First-principles data

L12 Ti3Al [Pm-3m] was studied in r2SCAN, where its volume equals 16.6 Å³ per atom. As measured, Ti3Al (P63/mmc) has a volume of 16.72 Å³/atom (300 K, diffraction).

Within r2SCAN, Y2HfO5 [Pnma] is found to have a volume of 14.2 Å³ per atom.

TlPuSn2Br8 [P-1, no. 2] was studied in r2SCAN+U, where its volume equals 37.6 Å³ per atom.

Within r2SCAN, Sr3Pd7Si2 [R-3m] is found to have a volume of 19.3 Å³ per atom.